Within r2SCAN+rVV10, defect chalcopyrite Ga2CdSe4 in I-4, tetragonal is found to have a volume per atom of 25.6 Å3/atom. Measurements on it find a volume of 25.28 Å³/atom (diffraction). Within r2SCAN+rVV10, GaZr3N4 in Pm-3m is found to have a volume per atom of 11.8 Å3/atom. Within r2SCAN+rVV10, Al2ScB6 in P6/mmm, hexagonal is found to have a volume per atom of 8.9 Å3/atom. ErTiGe in P4/nmm was studied in DFT-r2SCAN, where its volume per atom equals 20.5 Å3/atom. Experiment gives it a volume of 20.07 Å³/atom (diffraction). Be2CaP2 in P-3m1, trigonal was studied in DFT-HSE06, where its volume per atom equals 15.9 Å3/atom. Within r2SCAN+rVV10, Y2O2Te in I4/mmm is found to have a volume per atom of 18.9 Å3/atom. Within vdW-DF-cx, Y2Co2Al in Immm is found to have a volume per atom of 18.0 Å3/atom. AuMn in P4/mmm, tetragonal was studied in DFT-r2SCAN, where its volume per atom equals 16.4 Å3/atom. ordered Mg1.5Hg0.5Au in P4/mmm, tetragonal was studied in DFT-r2SCAN, where its volume per atom equals 18.5 Å3/atom. tetragonal Ru2Si3 was studied in r2SCAN+rVV10, where its volume per atom equals 13.7 Å3/atom. When it is measured, the volume is 13.47 Å³/atom (diffraction). WTa6 in R-3, rhombohedral was studied in r2SCAN+rVV10, where its volume per atom equals 17.5 Å3/atom. Zn15Au2Tb2 in R-3m, rhombohedral was studied in DFT-r2SCAN, where its volume per atom equals 15.9 Å3/atom. BaLiP in P6_3/mmc, hexagonal was studied in DFT-HSE06, where its volume per atom equals 25.4 Å3/atom. Mn6AgAs7O24 in P2_1/m, monoclinic was studied in r2SCAN+U, where its volume per atom equals 12.9 Å3/atom. Within OFR2, Pd4Ni3 in C2/m, monoclinic is found to have a volume per atom of 13.0 Å3/atom. Within HSE06+D3, Bi2GeTe4 in R3m, rhombohedral is found to have a volume per atom of 31.1 Å3/atom. When Bi2GeTe4 (R-3m) is measured, the volume is 29.61 Å³/atom (diffraction).